Simulation summary

Q: What does PET-OMat-S (machine-learned potential) give for antifluorite Mg2Pb?
A: The min. optical phonon freq. at Γ (imag. as negative) is 160.3 cm⁻¹.

Task: estimate the PBEsol result for Ge (space group P4_32_12).
Answer: volume per atom 20.7 A^3/atom
When it is measured, the volume is 20.45 Å³/atom (diffraction).

Q: What does LDA give for InGa3N3As (space group Cm)?
A: The enthalpy of formation is -0.27 eV/atom.

Task: estimate the AM05 result for Ta2O5 (space group Cmmm).
Answer: volume per atom 13.8 A^3/atom
Experiment gives Ta2O5 (Pmmm) a volume of 12.73 Å³/atom (diffraction).